Simulation summary

Calculations on Ti5Mo4Ni [P4/mmm, no. 123] with EAM (force field) yield a bulk modulus B of 161 GPa.
Calculations on TaAg2 [Immm, no. 71] with PET-OMat-S (machine-learned potential) yield an enthalpy of formation of 0.4 eV/atom.
With PBEsol, we obtain for ordered Hf0.5Zr0.5TiPd [I4/mmm, no. 139] (I4/mmm order with 80% unlike pairs) a volume of 17 Å^3/atom.
Experiment gives C24H16 (P21) a = 6.157, b = 7.252, c = 16.757 Å (single crystal, single-crystal X-ray diffraction, on the paper's own axes). With rVV10, we obtain for C24H16 [P2_1, no. 4] (at 2 GPa) (remark: doubtful) a c of 16.41 Å and a volumetric strain of -9.259 %.
With HSE03, we obtain for SrCd2F6 [C2/m, no. 12] a calculated band gap E_g of 5.5 eV.
Calculations on Li3LaAs2 [P-3m1, no. 164] with LDA yield an enthalpy of formation of -1.1 eV/atom.
Calculations on ordered Hg0.2Zn0.8Te [R3m, no. 160] (-1% uniaxial strain along [0001]) with r2SCAN yield a mean strain normal to the load axis of 0.262 %.
With PBEsol, we obtain for Mg2SnS2Te [I4/mmm, no. 139] an enthalpy of formation of -0.8 eV/atom.
With vdW-DF3-opt2, we obtain for TaRuFeIn [F-43m, no. 216] a calculated band gap E_g of 0.0 eV.
With r2SCAN, we obtain for Y4CoNi3Sn2 [Cm, no. 8] (-1.5% biaxial strain in the (010) plane) a lattice parameter a of 7.597 Å, a cell length b of 7.681 Å, a c of 7.073 Å, a density of 6.917 g/cm^3, a nearest-neighbor distance averaged over all atoms of 2.604 Å and a shortest Sn nearest-neighbour distance of 2.704 Å.
Calculations on MnFe2Al4 [R-3m] with PBEsol+DMFT yield a maximum long-time d-shell magnetic moment in the paramagnetic phase of 2.919 μ_B and a largest unscreened (instantaneous) d-shell local moment of 3.181 μ_B.
With HSE06, we obtain for MgHfPtZn [P4_2/mmc, no. 131] a calculated band gap E_g of 0.0 eV.
Calculations on C7H10Se5 [P1, no. 1] with r²SCAN+rVV10 yield a density of 2.861 g/cm^3, a nearest-neighbor distance averaged over all atoms of 1.294 Å, a lattice parameter a of 6.021 Å, a cell length b of 6.987 Å and a d_avg (Se site to first-shell neighbours) of 1.803 Å.
Experiment gives unstrained InVO4 (Cmcm) a volume of 13.53 Å³/atom (diffraction). Calculations on InVO4 [Cmcm] (+2% biaxial strain in the (001) plane) with PBEsol yield a volume of 14 Å^3/atom.
With MACE-MPA-0 (machine-learned potential), we obtain for Zr2CuAu3 [P4mm] a volume of 18 Å^3/atom.
Calculations on CaSb2RuO6 [R3, no. 146] (-4.5% uniaxial strain along [0001]) with rVV10 yield a magnetic moment per atom of 0.2 μB/atom.